First-principles data

Crystal	Symmetry	System	experiment	Functional	Remark	Result
Be2ZnSe3	Cc, monoclinic	-	-	PET-OMAD-S+D3(BJ) (machine-learned potential)	-	volume 18 Å³ per atom
C2F6Hg2O6S2	P-1	at 6 GPa	-	SevenNet-0+D3(BJ) (machine-learned potential)	-	lowest optical phonon at the zone centre (negative if imaginary) 34.16 cm⁻¹
ZrCo4Cu	F-43m	spins parallel	-	PBEsol	-	volume 12 Å³ per atom
CdPb4S4Se	R3m, rhombohedral	-	-	mTASK	doubtful	mean electron mass 0.27 electron masses
NiCu3Al8	C222, orthorhombic	pressurized to 12 GPa	-	TASK	-	density of states within about 0.4 eV of the Fermi level 0.297 states/eV per atom
La3CuSiS7	P63, hexagonal	-	a = 10.28 Å (hexagonal)	PBEsol	-	density 4.674 g/cm³; mean distance to the nearest neighbour 2.341 Å; lattice constant a 10.22 Å; lattice constant c 5.760 Å; mean distance from the Si site to its 4 nearest neighbours 2.131 Å
FeNi4Cd3	P4/mmm	-	-	PBEsol	doubtful	lattice constant c 13.17 Å
Au5FCl4	I4/mmm, tetragonal	-	-	r2SCAN	-	energy of formation -0.1 eV per atom
Al2SnGeSb2Te8	Pm, monoclinic	-	-	LDA	doubtful: it includes the strain energy of another functional's geometry	energy of formation -0.2 eV per atom
Rb2MgIBr3	Immm, orthorhombic	-	-	r2SCAN	-	hole mass (harmonic mean over directions) 1.059 m_e
C14H18Br2At2N2	P-1	at 3 GPa	-	PET-MAD-S 1.6 (machine-learned potential)	-	volume 10 Å³ per atom
LaCoZn6	P4/mmm	-	-	PET-OMat-S (machine-learned potential)	not the ground state; without LO-TO splitting	top optical phonon 215 cm⁻¹
CsUAgSe3	Cmcm, orthorhombic	-	-	r2SCAN+SOC	-	net moment 0.3 μB per atom
Ga3B3N4P2	P3m1, trigonal	-	-	r2SCAN+rVV10	-	energy of formation -0.3 eV per atom
K2Cd2STeSe	Cm, monoclinic	biaxially strained by +0.75% in the (001) plane	-	CHGNet 0.3.0 (machine-learned potential)	-	volume 34 Å³ per atom
InAl3As3P	Amm2, orthorhombic	-	-	HSE06	-	energy of formation -0.6 eV per atom
Ru3Ni3Ge2Si2	Cm, monoclinic	biaxially strained by +0.5% in the (010) plane	-	HSE06	-	volume 14 Å³ per atom
TiAgGa	P63/mmc, hexagonal	-	-	MACE-MPA-0 (machine-learned potential)	-	shear modulus (Hill average) 35.14 GPa; Young's modulus (Hill average) 94.19 GPa; elastic constant C11 179.4 GPa; elastic constant C12 117.3 GPa; elastic constant C13 48.74 GPa; elastic constant C33 132.8 GPa
Nb3SnO6	P6322, hexagonal	-	-	r2SCAN	-	density of states within about 0.4 eV of the Fermi level 0.437 states/eV per atom
AsSeBr	P63mc, hexagonal	-	-	r2SCAN+D3(BJ)	-	mean electron mass 0.44 electron masses
Ta5Pd2	I4/mmm, tetragonal	uniaxial strain ε = +2.4% along [100]	-	PET-MAD-S 1.6 (machine-learned potential)	-	energy relative to the unstrained cell 1.278 meV/atom; uniaxial stress, positive in tension 0.971 GPa
NbRuFeIn	F-43m, cubic	biaxially strained by +3% in the (001) plane	-	HSE06	-	volume 16 Å³ per atom
CoNiGeSi	Pm, monoclinic	biaxially strained by +0.5% in the (001) plane	-	MACE-MPA-0 (machine-learned potential)	-	volume 13 Å³ per atom
cubic perovskite BaFeO3	-	uniaxial strain ε = +2.4% along [111]	unstrained BaFeO3 (cubic perovskite, Pm-3m): saturation moment per atom = 0.7 μB (powder, in a saturating field, magnetisation)	optPBE-vdW	-	net moment 0.7 μB per atom
delafossite YCuO2	R-3m, rhombohedral	(10-10) biaxial strain, ε∥ = +2.4%, ε⊥ = 0	-	PBEsol	-	energy relative to the unstrained cell 15.79 meV/atom; mean in-plane stress, positive in tension 7.202 GPa
Mg6Zn3HgS2Te8	Cm	-1% biaxial strain in the (100) plane	-	r2SCAN	-	energy relative to the unstrained cell 1.471 meV/atom; mean in-plane stress, positive in tension -0.794 GPa
CsRbNiBr5	Imm2, orthorhombic	constrained to the CsRbNiCl5 lattice	-	WC	-	net moment 0.1 μB per atom
Be2CuScTe4	I-42m, tetragonal	-	-	HSE06	-	bulk modulus 52 GPa
Ba2CaMgCd2P2As2	Cm, monoclinic	-	-	HSE06	-	computed smallest direct gap 1.442 eV
Sc6PAs5	C2/m, monoclinic	-	-	BEEF-vdW	doubtful: it includes the strain energy of another functional's geometry	energy of formation -1.4 eV per atom
TaCr2Ga	P4/mmm	-	-	WC	-	volume 14 Å³ per atom
HfAu4Cd	C2/m, monoclinic	constrained to the HfAu4Zn lattice	-	r2SCAN	-	density of states within about 0.2 eV of the Fermi level 0.290 states/eV per atom; shear modulus (Hill average) 47.39 GPa; Young's modulus (Hill average) 130.9 GPa; Poisson's ratio (Hill average) 0.382; longitudinal speed of sound in a polycrystal 3.804 km/s; transverse speed of sound in a polycrystal 1.665 km/s